Computed values

Ca₂SnSb in #38 was studied in DFT (PBEsol), where its cell volume per atom equals 28.9 Å³ per atom. Y2Pt2SiTe in R3m was studied in DFT-LDA, where its cell volume per atom equals 21.8 Å³ per atom. Within SevenNet-l3i5 (machine-learned potential), RhPb₂ in #140 is found to have a cell volume per atom of 23.0 Å³ per atom. Measurements on it find a volume of 21.64 Å³/atom (diffraction). Within DFT (PBEsol), LiReSbBi in #139 is found to have a cell volume per atom of 21.3 Å³ per atom. Within SevenNet-0 (machine-learned potential), PdFe in P-6m2 is found to have a cell volume per atom of 14.0 Å³ per atom. InBNAs in R3m was studied in MACE-MPA-0 (machine-learned potential), where its cell volume per atom equals 15.4 Å³ per atom. Ni₂AgAl₂ in #166 was studied in DFT (PBEsol), where its cell volume per atom equals 13.4 Å³ per atom. Within MACE-MPA-0 (machine-learned potential), ZrZn2In in P4/mmm is found to have a cell volume per atom of 18.4 Å³ per atom. Within r2SCAN meta-GGA, ZrTa₅C₆ in #164 is found to have a cell volume per atom of 11.4 Å³ per atom. La₃RuAl₂O₉ in #65 was studied in DFT (PBEsol), where its cell volume per atom equals 11.2 Å³ per atom. MnAu in #221 (uniaxial [001] strain of +1%) was studied in PET-OMat-S (machine-learned potential), where its cell volume per atom equals 16.6 Å³ per atom. WMoN₂ in #44 (uniaxial [100] strain of +0.5%) was studied in r2SCAN meta-GGA, where its cell volume per atom equals 10.1 Å³ per atom.